* Ga2GeO5 [P-1]: DD-RSH-CAM with spin-orbit coupling theoretical E<sub>gap</sub> 6.2 eV
* monoclinic Cu<sub>2</sub>ZnSiTe<sub>2</sub>Se<sub>2</sub> (100) surface [No. 5]: r2SCAN surface formation energy 0.4 J/m^2
* orthorhombic Sr<sub>2</sub>CdP<sub>2</sub> [No. 36]: r2SCAN+rVV10 ΔE<sub>f</sub> -1.1 eV per atom
* trigonal Ca<sub>2</sub>Ga<sub>3</sub>Ge (01-12) surface [No. 156]: r2SCAN surface formation energy 0.8 J/m^2
* Fe5Al4Si [R-3m]: revTPSS largest atomic magnetic moment 0.54 μ_B, J<sub>s</sub> 0.24 T, Fermi-level spin polarization magnitude 67 %, lowest energy among non-FM spin configurations, referenced to FM 14 meV per magnetic atom
* scheelite-type ThGeO<sub>4</sub>: HSE06 volume per atom 13 Å³/atom [observed: ThGeO4 (I41/amd): volume = 14.24 Å³/atom (diffraction)]
* C15 TaV2 [Fd-3m]: r2SCAN ΔE<sub>f</sub> -0.1 eV per atom
* triclinic Sc<sub>4</sub>Ga<sub>4</sub>O<sub>11</sub> [No. 1]: r2SCAN magnetization M 0.0 Bohr magnetons per atom